DFT results

orthorhombic Hg₂ZnS₃ in #44 was studied in HSE06, where its calculated lowest direct bandgap equals 1.14 eV. Experimentally, Zn3N2 (Ia-3) has a density of 6.2 g/cm³ (powder). Experimentally, Zn3N2 (cubic anti-bixbyite, Ia-3) has an optical gap of 1.31 eV (film, optical transmittance and reflectance). monoclinic Zn₃N₂ (trizinc dinitride) in #12 was studied in HSE06, where its calculated lowest direct bandgap equals 0.47 eV and its ρ equals 5.94 g/cm^3. Within HSE06, triclinic BiAl₄Sn₃P₄S₂₀Br in #1 is found to have a calculated lowest direct bandgap of 2.07 eV. Within HSE06, orthorhombic BaPdS₂ in #63 is found to have a calculated lowest direct bandgap of 1.19 eV.